When Al4YC4 (space group P-3m1) is calculated with r2SCAN meta-GGA, the incompressibility is 162 GPa.
When Os2BaAs2 (space group I4/mmm) is calculated with DFT (PBE), the E_form is -0.36 eV per atom.
When NiMgH2 (space group P4/mmm) is calculated with r2SCAN meta-GGA, the average volume per atom is 8.4 Å³/atom.
We ran r2SCAN meta-GGA on FeRb2O4 (space group Pnma) and found that its mass density is 3.78 g/cm³, its energy above the convex hull of competing phases is -138 meV atom⁻¹ and its cohesive energy is 4.07 eV per atom.
When SnKP (space group P6_3mc) is calculated with HSE06 hybrid DFT, the calculated energy band gap is 1.51 eV.
We ran PBE+U on MnNbO4 (space group I41md) and found that its E_form is -2.55 eV per atom.
We ran r2SCAN meta-GGA on Sr2BN2(N3) (space group P2/m) and found that its average volume per atom is 16.5 Å³/atom.
When monazite CrLaO4 is calculated with r2SCAN+U, the calculated energy band gap is 0.56 eV.
We ran DFT (PBEsol) on RuPSe (space group P2_1/c) and found that its E_form is -0.67 eV per atom.
When bromide of Millon's base (Hg2NBr) is calculated with r2SCAN+D4, the mass density is 7.62 g/cm³ and the energy above the convex hull of competing phases is 387 meV atom⁻¹.
When OsCrSr2O6 (space group P4/nnc) is calculated with r2SCAN+U, the calculated energy band gap is 0.95 eV.
We ran r2SCAN+rVV10 on CuBaTeO4 (space group Cc) and found that its largest atom-resolved magnetic moment is 0.57 μB, its magnetic polarization J is 0.00 T and its lowest energy among non-FM spin configurations, referenced to FM is -38 meV per magnetic atom.
We ran HSE06 hybrid DFT on Al2MgS4 (space group R3m) and found that its calculated energy band gap is 1.23 eV. As measured, Al2MgS4 (Pnma) has a band gap of 4.14 eV (single crystal, 300 K, optical energy gap).
We ran r2SCAN+rVV10 on antifluorite K2O (space group Fm-3m) and found that its incompressibility is 34 GPa.
When ZnLi2SiO4 (space group Pc) is calculated with r2SCAN meta-GGA, the E_form is -2.50 eV per atom.
We ran r2SCAN+rVV10 on W2Sr3O9 (space group R-3c) and found that its calculated E_g (direct) is 3.87 eV.
We ran r2SCAN meta-GGA on V2Ni3S6 (space group R-3) and found that its E_form is -0.80 eV per atom.
When CsTlCl3 (space group Fm-3m) is calculated with HSEsol, the calculated energy band gap is 1.75 eV. When CsTlCl3 (perovskite) is measured, the optical gap is 2.5 eV (approximate).
We ran r2SCAN+D4 on a (010) slab of PON (space group Pca2_1) and found that its E_vac − E_VBM is 10.36 eV.
We ran DFT (PBEsol) on Be6CuMn2 (space group P-3m1) and found that its average volume per atom is 8.6 Å³/atom.
When Li2MoO4 (space group I-42m) is calculated with DFT (PBE), the E_form is -2.15 eV per atom. Measurements on Li2MoO4 (R-3) find a formation enthalpy of -363.36 kcal/mol, or -2.251 eV/atom (298 K).
When WVNaO6 (space group P3) (compare: mixture) is calculated with PBE against the same mixture, the E(compound) − E(competing-phase mixture) in DFT-PBE is 54 meV atom⁻¹.
When CsLuF4 (space group Cmme) is calculated with r2SCAN meta-GGA, the mass density is 6.20 g/cm³ and the cohesive energy is 5.32 eV per atom.
We ran DFT (PBE) on CoNa3H6 (space group P2_1/c) and found that its magnetic moment is 0.00 μB/atom.
We ran r2SCAN+D4 on NH4GeCl3 (space group R3m) and found that its average volume per atom is 17.2 Å³/atom.
When SbAs3 (space group R3) is calculated with r2SCAN+rVV10, the average volume per atom is 25.7 Å³/atom.
We ran r2SCAN meta-GGA on Hf6CoBi2 (space group P-62m) and found that its calculated energy band gap is 0.00 eV.
We ran HSE06 hybrid DFT on CdKAs (space group P4/nmm) and found that its calculated E_g (direct) is 0.83 eV.
When As2Se2S (space group P1) is calculated with HSE06+D3, the calculated energy band gap is 1.05 eV. Experiment gives As2Se2S (amorphous) an optical gap of 1.62 eV (298 K, photon energy where absorption coefficient is about 8 cm-1, optical transmission).
We ran r2SCAN meta-GGA on Ga5CoPu (space group P4/mmm) and found that its largest atom-resolved magnetic moment is 4.90 μB, its magnetic polarization J is 0.00 T, its magnitude of the spin polarization at the Fermi level is 0.0 % and its lowest energy among non-FM spin configurations, referenced to FM is -83 meV per magnetic atom.
When PrZnH (space group P4/mmm) is calculated with r2SCAN meta-GGA, the E_form is -0.34 eV per atom.
When CdLu2 (space group P6_3/mmc) is calculated with r2SCAN meta-GGA, the incompressibility is 61 GPa.